Computed values

With DFT-PBE, we obtain for the (010) surface of M'-YTaO4 [P2/c] (10.8 Å film) (remark: doubtful: it includes the strain energy of another functional's geometry) a surface energy of 0.60 J/m2.

With DFT-PBEsol, we obtain for a V_Zr⁰ center in Hf₂Zr₂CN₃ [P3̄m1, No. 164] (32-atom host supercell) a density of states within about 0.4 eV of the Fermi level of 0.255 states/eV per atom.

Experimentally, ZrN (Fm-3m) has a formation enthalpy of -365.3 kJ/mol (fcc metal lattice, 298 K). Calculations on rock-salt ZrN [Fm-3m] with WC (remark: doubtful: it includes the strain energy of another functional's geometry) yield an energy of formation of -1.95 eV/atom.

With PET-OMat-S (machine-learned potential), we obtain for ordered In₀.₂₅Ga₀.₂₅Al₀.₅Sb [Cm, No. 8] an elastic Debye temperature of 238.2 K.

With WC, we obtain for a Pt_Ir center in face-centered cubic Ir (substituted fraction x = 1/27) a density of states within about 0.4 eV of the Fermi level of 0.896 states/eV per atom.

With PET-MAD-S 1.6+D3(BJ) (machine-learned potential), we obtain for ScInAlN3 [Cm] a volume of 10.7 Å³/atom.

Experiment gives MoO2 (P42/mnm) a volume of 11.02 Å³/atom (diffraction). Calculations on rutile MoO₂ [P4₂/mnm, No. 136] with DFT-PBE yield a volume of 11.6 Å³/atom.

Calculations on a V_Mo⁰ center (site 1 of 2) in ordered W₀.₂₅Mo₀.₇₅S₁.₅Se₀.₅ [P6̄m2, No. 187] (36-atom host supercell) with PBE+D3(BJ) (remark: doubtful: the moment doesn't fit the electron count, so bands are partly filled on this k-mesh) yield a net spin moment of the cell of 0.750 μB and a largest spin moment on one atom of 0.095 μB.

Calculations on a (0001) film of SiO2 (about 7 Å thick) with DFT (r2SCAN) yield an ionization energy of 8.81 eV.

Calculations on Al6P5As [P3m1] with PBEsol0 yield a computed widest gap near the Fermi level of 2.582 eV and a computed gap between filled and empty levels of 2.582 eV.

With DFT (r2SCAN), we obtain for CdZn₅Te₆ [P1, No. 1] a lattice constant a of 4.369 Å, a lattice constant b of 7.588 Å and a lattice constant c of 11.58 Å.

Calculations on a (100) film of MgPb (about 11 Å thick (on the ordered crystal's own axes), with Zn for the outermost Mg) with DFT-PBEsol yield a density of states within about 0.2 eV of the Fermi level of 0.430 states/eV per atom.

Calculations on I substituting for Te (3-fold site) in rhombohedral Sb2Te3 [R-3m] (1 in 21) with r2SCAN+D3(BJ) (remark: doubtful: the k-mesh, or the interpolation on it, may be too coarse) yield a lattice constant c of 30.84 Å.

With PBE0@PBE, we obtain for a (110)-oriented ordered NaBr₀.₅Cl₀.₅ surface [P4/mmm, No. 123] (8.7 Å thick film) a computed smallest direct gap of 6.618 eV.

With DFT (LDA), we obtain for an atomically thin sheet of ordered Sn₀.₅Ge₀.₅S₀.₅Se₀.₅ [Pm, No. 6] (N = 4 layers) (remark: doubtful) an electron affinity of 4.54 eV.

Calculations on a Sn_Ga center in ordered In₀.₅Ga₀.₅Se₀.₅Te₀.₅ [P6̄m2, No. 187] (at a (0001) biaxial strain of -0.5% (ordered structure's axes), site fraction 1/8) with r2SCAN+D3(BJ) (remark: doubtful: it includes the strain energy of another functional's geometry) yield a substitution energy of 1.23 eV.

With MACE-MPA-0 (machine-learned potential), we obtain for ordered Mg₀.₅Zn₀.₅O [Pmc2₁, No. 26] a volume of 12.2 Å³/atom.

Calculations on HfTiC [R3m] (under +0.5% of biaxial strain in the (0001) plane) with DFT-PBE yield a density of states within about 0.4 eV of the Fermi level of 0.588 states/eV per atom.

As measured, bulk GaN (zincblende, F-43m) has a band gap of 3.3 eV (0 K). With HSE06@PBE, we obtain for a (110)-oriented cubic GaN surface (8.0 Å thick film) a computed band gap of 2.55 eV.

With DFT-PBE, we obtain for a sheet of MoSeTe [P63mc] (3 layers) a computed smallest direct gap of 0.253 eV.

Calculations on face-centered tetragonal In with DFT-PBEsol yield a density of states within about 0.4 eV of the Fermi level of 0.437 states/eV per atom.

Calculations on N substituting for O in Sc2O3 [R-3c] (1 in 24) with SevenNet-0 (machine-learned potential) yield a substitution energy of 5.12 eV.

With PBE+D3(BJ), we obtain for ordered InSe₀.₅S₀.₅ [P6̄m2, No. 187] a lattice constant a of 3.955 Å and a lattice constant c of 16.48 Å.

With vdW-DF2, we obtain for a Nᵢ⁰ center in ordered Hf₁.₅Zr₁.₅CN [P1, No. 1] (30-atom host supercell) a density of states within about 0.4 eV of the Fermi level of 0.388 states/eV per atom.

Calculations on a (111)-oriented IrAl₃ surface [Pm3̄m, No. 221] (13.3 Å thick film) with DFT-PBEsol (remark: doubtful: the k-mesh, or the interpolation on it, may be too coarse) yield a density of states within about 0.2 eV of the Fermi level of 0.299 states/eV per atom.

With DFT-PBEsol, we obtain for a (010)-oriented Pd₅PtGe₃ surface [Amm2, No. 38] (11.5 Å thick film) a mean distance to the nearest neighbour of 2.475 Å, a distance between the film's outermost nuclei of 9.848 Å and a shortest distance between two atoms of 2.405 Å.

Calculations on a neutral P vacancy in K4ZnP2 [R-3m] (under +1% of biaxial strain in the (0001) plane, 28-atom cell, from the pure elements) with DFT-PBEsol yield a defect formation energy of 2.48 eV.

With LAK, we obtain for CoNi3Ge2Si2 [Pm] (remark: doubtful: it includes the strain energy of another functional's geometry) an energy of formation of -0.18 eV/atom.

With DFT-PBEsol, we obtain for a V_Ru⁰ center (site 2 of 2) in ordered W₀.₅Mo₀.₅Ru₃ [P6̄m2, No. 187] (24-atom supercell, referenced to the pure elements) a defect formation energy of 3.00 eV.

Calculations on ZrGeSi₄N₈ [Pm, No. 6] with MACE-MPA-0+D3(BJ) (machine-learned potential) yield an energy of formation of -1.00 eV/atom.

With PET-OMat-S+D3(BJ) (machine-learned potential), we obtain for a V_Sn⁰ center in ordered MgSn₀.₅Si₀.₅N₂ [I4̄, No. 82] (32-atom supercell, referenced to the pure elements) a defect formation energy of 7.82 eV.

Calculations on ScTaO4 [P21] with DFT-PBE (remark: doubtful) yield a hole mass (harmonic mean over directions) of 2.875 m_e.